First-principles data

When Cu8SrBa4 (P-3m1, No. 164) is calculated with the learned potential PET-MAD, at its own relaxed structure and not DFT's, the volume V after geometry optimisation with a machine-learned force field is 33.26 Å³/atom, the MLIP formation energy (MLIP-relaxed structures) is 0.027 eV per atom and the formation energy with respect to competing phases, with relaxations and energies from the same ML interatomic potential is 93 meV/atom. We ran r2SCAN meta-GGA on In2NaF7 (C2, No. 5) and found that its calculated VBM–CBM gap is 4.50 eV. We ran HSE06 hybrid DFT on Bi5La3O8Te4 (Cm, No. 8) and found that its calculated lowest direct bandgap is 1.66 eV. We ran r2SCAN meta-GGA on Ni4Fe8Ce (I4/mmm, No. 139) and found that its largest local moment is 2.91 Bohr magnetons, its net magnetization is 1.61 T and its magnitude of the spin polarization at the Fermi level is 57 %. When Th2BiN2 (I4/mmm, No. 139) is calculated with r2SCAN meta-GGA, the volume per atom is 23.4 Å³/atom. Measurements on it find a volume of 22.62 Å³/atom (diffraction). We ran r2SCAN, harmonic on La3SiO (Pm-3m, No. 221) (at: R) and found that its r2SCAN frequency of the lowest optical mode at Γ (negative values denote imaginary frequencies) is 95 cm-1, its highest optical phonon frequency at the Gamma point calculated with r2SCAN without LO/TO splitting is 389 cm-1, its DFT (r2SCAN) frequency of the lowest-lying period-doubling lattice mode (imaginary taken as negative) is -35 cm-1, its frequency of the leading phonon instability in r²SCAN (negative, 0 if no mode is unstable) is -35 cm-1, its highest frequency in the r²SCAN phonon dispersion is 404 cm-1 and its wavenumber of the lowest phonon branch at the R point of the Brillouin zone (r2SCAN meta-GGA, < 0 if imaginary) is 30 cm-1. When Pd6Fe2LiGe4 (P6/mmm, No. 191) is calculated with r2SCAN meta-GGA, the theoretical density is 8.39 g/cm³, the energy relative to the most stable decomposition products is 285 meV/atom, the cohesive energy of the solid is 4.08 eV per atom and the electronic density of states at the Fermi level N(EF) is 0.60 per eV per atom. We ran r2SCAN meta-GGA on A15 AuNb3 and found that its theoretical density is 11.12 g/cm³, its energy relative to the most stable decomposition products is 6 meV/atom, its cohesive energy of the solid is 5.81 eV per atom and its electronic density of states at the Fermi level N(EF) is 1.39 per eV per atom.